First-principles data

| Crystal | Symmetry | System | Functional | Remark | Computed band-gap energy [eV] | lab value |
|---|---|---|---|---|---|---|
| La2Zn5Sn3 | P-4m2 | - | HSE06 | - | 0.00 | - |
| Mg4SeSTe2 | P1 | - | DD-RSH-CAM | - | 3.22 | - |
| RhSnTe | P21/c | - | r2SCANh | - | 0.65 | - |
| BaPdP2 | Cmcm | - | HSE06 | - | 0.00 | - |
| stannite Cu2HgSiTe4 | - | under 2 GPa pressure | r2SCAN0 | doubtful: the k-points may have missed a band edge, or a crossing of bands | 1.72 | - |
| Pb2AgCuS2F2 | P-4m2 | - | LDA | - | 1.05 | - |
| PdGeS2Se | C2/m | - | HSE06 | - | 2.05 | - |
| TaAg8 | I4/mmm | under biaxial strain of +1.6% in the (001) plane, other dimensions fixed | PBEsol | - | 0.00 | - |
| Zr4AlIn | Pm | - | HSE12s | - | 0.00 | - |
| TaPt2S3Se3 | Cm | (100) biaxial strain, ε = +1.2% | HSE06+D3(BJ) | - | 0.00 | - |
| SrBi2S4 | R-3m | - | HSE06+D3(BJ) | - | 1.66 | - |
| TiZnAl | P63/mmc | - | LDA | - | 0.00 | - |
| Cd6S5Se | C222 | - | r2SCAN | - | 1.44 | - |
| Kr | Fm-3m | - | mTASK | - | 12.74 | Kr (solid, Fm-3m): band gap = 11.6 eV (single crystal) |
| BaSrSc4O8 | P-31m | - | SCAN+rVV10 | - | 4.59 | - |
| Ag2ZnO4 | I41/a | - | rev-vdW-DF2 | - | 0.83 | - |
| MgCu2SiS2Se2 | C2 | - | HSE06 | - | 2.51 | - |
| Pb7S5Se2 | R-3m | at 4 GPa | r2SCAN | - | 0.43 | - |
| MgHf2Ni4Al | P-3m1 | - | r2SCAN | - | 0.00 | - |
| NbRuCu | I4mm | - | HSE06 | - | 0.00 | - |
| Zn3CdHg2S6 | P1 | - | HSE06 | - | 1.99 | - |
| MnLi2SiTe4 | I-42m | on the lattice of MgLi2SiTe4 | r2SCANh | - | 1.70 | - |
| RbLaSe2 | R-3m | - | PBEsol+D3 | - | 2.13 | - |
| tantalum phosphide (TaP) | I41md | uniaxial [001] strain of -1% | WC | - | 0.00 | unstrained TaP (I41md): band gap = 0 eV (metallic, no gap) |
| Zr2PbP | P63/mmc | (10-10) biaxial strain, ε = -1.5% | HSE06 | - | 0.00 | - |
| Hf6AlGa2N3 | C2/m | - | HISS+SOC | - | 0.00 | - |
| Sc2GaAl2N5 | I-4m2 | - | HSE06 | - | 3.25 | - |
| PtCu6Al7 | P2/m | - | r2SCAN | - | 0.00 | - |
| Na3Ag3As2 | R-3m | - | B1WC | - | 1.03 | - |
| C2HCl5 | Pnma | under 1.5 GPa pressure | HSE06+D3 | - | 6.21 | - |
| SnGe3O8 | C2/m | uniaxial [100] strain of +1% | r2SCAN | - | 2.01 | - |
| Ag5Sn2 | P-1 | (010) biaxial strain, ε = +1.6% | HSE06 | - | 0.00 | - |